Simulation summary

| crystal | symmetry | case | method | remark | result | experiment |
|---|---|---|---|---|---|---|
| IrTiHf₂Si₄ | Pm | -0.75% uniaxial deformation along [010] | rSCAN | - | density of states within about 0.2 eV of the Fermi energy 0.405 states/eV per atom | - |
| Al₃P₂As | Imm2 | - | PBE+D4 | - | ΔE_f -0.55 eV atom⁻¹ | - |
| CdTe | P6₃/mmc | at 1 GPa | PBE | - | density of states within about 0.2 eV of the Fermi energy 0.194 states/eV per atom; avg. Fermi velocity v_F 4.771 10⁵ m/s | - |
| GaNaSSe | P3m1 | - | PET-OMat-S (machine-learned potential) | doubtful: it includes the strain energy of another functional's geometry | ΔE_f -0.24 eV atom⁻¹ | - |
| InGaN2 | P3m1 | -4.5% uniaxial strain along [1-100], other dimensions held | PBE | - | mean nearest-neighbour (NN) spacing 1.986 angstrom; d_min(N–first shell) 1.925 angstrom; distance from N to its farthest first-shell neighbor 2.171 angstrom | - |
| SnSe₂ | - | two-dimensional crystal, strained +6% along both in-plane axes | r2SCAN | - | electron effective mass m* 0.38 m₀ | - |
| Ti₃NbC₄ | Pmmm | - | LDA | doubtful: the k-mesh, or the interpolation on it, may be too coarse | density of states within about 0.2 eV of the Fermi energy 0.248 states/eV per atom | - |
| Nb₂TaZrN₄ | P3m1 | - | LDA | - | ΔE_f -1.69 eV atom⁻¹ | - |
| CsLi3O2 | P-3m1 | - | PBEsol | - | calculated VBM–CBM gap 1.97 eV | - |
| ZnLaPO | P4/nmm | under biaxial strain of +1% in the (100) plane | PW91 | - | electron effective mass m* 0.25 m₀ | - |
| half-Heusler TaFeSb | F-43m | +1.5% uniaxial strain along [110] | HSE06 | - | calculated minimum direct band gap 2.508 eV | - |
| K₂ClBr | P4/mmm | at 4.5 GPa | PBE+D3 | - | ε_s 4.4 | - |
| Al₉NbTa₂ | Fmmm | +1.6% uniaxial deformation along [001] | LAK | - | density of states within about 0.4 eV of the Fermi energy 0.148 states/eV per atom | - |
| MgSiO₃ ilmenite | - | - | LDA | - | D_calc 3.882 g/cc; mean nearest-neighbour (NN) spacing 1.801 angstrom; lattice parameter a 4.705 angstrom; c lattice constant 13.44 angstrom; shortest interatomic distance involving Mg 1.977 angstrom | density 3.8 g/cm³ (akimotoite), a = 4.72, c = 13.52 Å (ilmenite) |
| CdHgBe2S4 | P3m1 | -1.5% uniaxial strain along [0001] | PBEsol | - | lattice parameter a 3.752 angstrom; c lattice constant 12.56 angstrom; D_calc 4.982 g/cc; mean nearest-neighbour (NN) spacing 2.220 angstrom; d_min(Cd–first shell) 2.453 angstrom; distance from Cd to its farthest first-shell neighbor 2.463 angstrom | - |
| spinel CdY₂Se₄ | - | - | PBE | - | calculated minimum direct band gap 0.619 eV | - |
| MoWO₆ | Imma | - | PBE+U | doubtful | hole effective mass (harmonic mean over directions) 1.633 m₀ | - |
| Al₂In₄As₃Sb₃ | P3m1 | -0.8% uniaxial deformation along [112̄0] | PET-OMat-S (machine-learned potential) | - | volume 30.8 Å3/atom | - |
| MnSeO₄F | Pnma | - | PBE+U | - | maximum site-projected spin moment 3.880 Bohr magnetons | - |
| In₂Co | C2/c | - | PET-OMat-S (machine-learned potential) | - | ΔE_f 0.01 eV atom⁻¹ | - |
| CoTiSi | P6̄2m | under biaxial strain of -2.4% in the (112̄0) plane | PBE | doubtful | E_strained − E_unstrained 17.19 meV atom⁻¹ | - |
| Al₄NiTi | Amm2 | applied [100]–[001] shear of +1.5% | PBEsol | - | mean nearest-neighbour (NN) spacing 2.571 angstrom; d_min(Ti–first shell) 2.692 angstrom; distance from Ti to its farthest first-shell neighbor 2.952 angstrom | - |
| PbSb2O6-type CaSb2O6 | P-31m | +2.4% biaxial strain in the (10-10) plane | WC | - | calculated VBM–CBM gap 2.57 eV | unstrained CaSb2O6 (layered structure, P-31m): band gap 3.6 eV |
| CuO | P42/mnm | - | revPBE | - | density of states within about 0.2 eV of the Fermi energy 0.998 states/eV per atom | - |
| BaSr2Zr3O9 | P4/mmm | - | AM05 | - | ΔE_f -3.46 eV atom⁻¹ | - |
| CuBiSe2 | R-3m | - | TPSS | doubtful: the gap is so narrow that the bands may be crossed or inverted | calculated minimum direct band gap 0.656 eV | - |
| double perovskite MoCoBa₂O₆ | - | under biaxial strain of +1% in the (001) plane | r2SCAN | - | spin polarization P close to the Fermi level -100 %; maximum site-projected spin moment 2.724 Bohr magnetons | unstrained MoCoBa2O6 (Fm-3m): ordered moment 2 μB (for Co, 4 K, neutron diffraction) |
| GaInO₃ | R3c | under biaxial strain of +3% in the (0001) plane, other dimensions fixed | AM05 | - | calculated minimum direct band gap 1.071 eV | unstrained GaInO3 (β-Ga2O3 type, C2/m): band gap 3.3 eV (approximate) |
| IrNbSi | Pnma | - | r2SCAN | - | density of states within about 0.4 eV of the Fermi energy 0.330 states/eV per atom | - |
| SnHfO₄ | P4/mmm | - | PBEsol | - | electron effective mass m* 0.22 m₀ | - |
| Co₂RhRu | Cmmm | under biaxial strain of +0.8% in the (001) plane | PET-OMat-S (machine-learned potential) | - | E_strained − E_unstrained 1.938 meV atom⁻¹; mean in-plane stress (negative in compression) 3.079 GPa | - |
| Mo₂ZrHfC₄ | C2/m | under biaxial strain of -2.4% in the (001) plane, other dimensions fixed | MACE-MPA-0 (machine-learned potential) | - | E_strained − E_unstrained 34.23 meV atom⁻¹; mean in-plane stress (negative in compression) -21.28 GPa | - |